MoVLiO6 (P-1) by HSE -> computed min. direct gap 4.35 eV
Mg2CdTeSe2 (Imm2) by HSE -> computed min. direct gap 2.40 eV, computed band gap in the presence of spin-orbit coupling 2.28 eV
Sc2Ca2O5 (R-3m) by HSE -> computed min. direct gap 6.15 eV
Cu2CdZrO4 (P2/c) by HSE -> computed min. direct gap 3.14 eV, computed band gap in the presence of spin-orbit coupling 2.78 eV
ZnSeO4 (Pnma) by r2SCAN+rVV10 -> computed min. direct gap 3.06 eV
AgBeGaTe3 (P212121) by HSE -> computed min. direct gap 2.11 eV, computed band gap in the presence of spin-orbit coupling 1.72 eV
CaY2HfTe6 (P-31m) by r2SCAN+rVV10 -> computed min. direct gap 1.65 eV
Al2BaC2 (I4/mcm) by HSE -> computed min. direct gap 1.51 eV, computed band gap in the presence of spin-orbit coupling 1.35 eV
K2SnCl4·H2O (Pnma) by HSE -> computed min. direct gap 4.57 eV, computed band gap in the presence of spin-orbit coupling 4.51 eV
Ga2AsTe (P-3m1) by HSE -> computed min. direct gap 1.38 eV, computed band gap in the presence of spin-orbit coupling 0.85 eV
Al4Tb3PrCa4Te16 (P1) by HSE (remark: 4f levels left out) -> computed min. direct gap 2.00 eV, computed band gap in the presence of spin-orbit coupling 1.65 eV
HfCa6O8 (Fm-3m) by HSE -> computed min. direct gap 5.85 eV, density ρ 4.19 g/cm3, E_hull (compound itself excluded from the hull) 3 meV/atom
Ga2Mg3Se6 (C2) by HSE -> computed min. direct gap 2.84 eV, computed band gap in the presence of spin-orbit coupling 2.74 eV
Sc6C3N10 (R-3m) by r²SCAN -> computed min. direct gap 0.58 eV
PaLaO4 (I41/amd) by HSE -> computed min. direct gap 4.66 eV, E_hull (compound itself excluded from the hull) 39 meV/atom
Be3Cd4Si3O12Te (P-43n) by HSE -> computed min. direct gap 4.26 eV, computed band gap in the presence of spin-orbit coupling 4.11 eV
Ba2CdP2O8 (R-3m) by r²SCAN -> computed min. direct gap 3.46 eV
Al2BiO3F3 (Pnma) by HSE -> computed min. direct gap 4.01 eV
Rh2ZrScSbTe (P-4m2) by HSE -> computed min. direct gap 1.45 eV, computed band gap in the presence of spin-orbit coupling 1.23 eV
GaSr2NaK2As2Te2 (Ibam) by r²SCAN -> computed min. direct gap 1.31 eV, computed band gap in the presence of spin-orbit coupling 1.27 eV
Li2Al2VO5 (C2/m) by r2SCAN+U -> computed min. direct gap 3.44 eV
TaO2F (P4/mmm) by HSE -> computed min. direct gap 4.56 eV; vs experimental value: TaO2F (Pm-3m): optical gap = 4.1 eV (powder, diffuse reflectance)
NaAgBeSiS4 (I-4) by HSE -> computed min. direct gap 4.27 eV
3R-GaCuO2 by HSE -> computed min. direct gap 3.88 eV; vs experimental value: GaCuO2 (Pna21): optical gap = 1.47 eV (at an unstated temperature, by diffuse reflectance, on a powder)